Calculated properties

| Compound | Symmetry | Method | Volume per atom [A^3/atom] | experiment |
|---|---|---|---|---|
| In4P2AsSb | I-4 | SOGGA | 27.9 | - |
| C54 TiGe2 | Fddd | DFT-HSE06 | 15.7 | volume = 15.97 Å³/atom (diffraction) |